{"compound": "ordered CuGa0.5Al0.5Te2", "space_group": "I-4", "method": "r²SCAN", "average volume per atom [Å³/atom]": 27.4}
{"compound": "LuCuSn", "space_group": "P63mc", "method": "HSE06", "average volume per atom [Å³/atom]": 20.8}
{"compound": "ordered In0.8Al0.2P0.8As0.2", "space_group": "Imm2", "system": "+3% (010) biaxial strain", "method": "PBEsol", "average volume per atom [Å³/atom]": 25.8}
{"compound": "IrLaPt", "space_group": "Imma", "method": "r²SCAN", "average volume per atom [Å³/atom]": 19.4}
{"compound": "ordered HgGeSb1.5As0.5", "space_group": "C2", "method": "r²SCAN+rVV10", "average volume per atom [Å³/atom]": 29.4}
{"compound": "alpha′-Ag3In", "space_group": "Pm-3m", "method": "r²SCAN", "average volume per atom [Å³/atom]": 18.4, "experiment": "volume 17.79 Å³/atom (diffraction)"}
{"compound": "LuN4Sc3", "space_group": "P-43m", "method": "r²SCAN+rVV10", "average volume per atom [Å³/atom]": 15.0}
{"compound": "post-perovskite MgGeO3", "space_group": "Cmcm", "method": "r²SCAN+D3(BJ)", "average volume per atom [Å³/atom]": 9.0, "experiment": "MgGeO3 (C2/c): volume 10.88 Å³/atom (293 K, diffraction)"}
{"compound": "AgAlGeS2Se2", "space_group": "C2", "method": "WC", "average volume per atom [Å³/atom]": 23.1}
{"compound": "AlPt2SrZn", "space_group": "I-4m2", "method": "MACE-MPA-0 (machine-learned potential)", "average volume per atom [Å³/atom]": 20.3}
{"compound": "CdMg2S3", "space_group": "P3m1", "method": "MACE-MPA-0 (machine-learned potential)", "average volume per atom [Å³/atom]": 24.2}
{"compound": "BeZn3S2Se2", "space_group": "Amm2", "method": "HSE06", "average volume per atom [Å³/atom]": 19.9}
{"compound": "ordered Mg0.5Zn0.5RhGa", "space_group": "P-3m1", "method": "r²SCAN+SOC", "average volume per atom [Å³/atom]": 14.4}
{"compound": "B2 CoTi", "space_group": "Pm-3m", "method": "r²SCAN", "average volume per atom [Å³/atom]": 13.3}
{"compound": "CGe3", "space_group": "P3m1", "system": "-1.6% (10-10) biaxial strain", "method": "PBEsol", "average volume per atom [Å³/atom]": 16.6}
{"compound": "Cl6K3Sc", "space_group": "R-3", "system": "uniaxial strain ε = +1.6% along [0001]", "method": "HSE06", "average volume per atom [Å³/atom]": 31.4}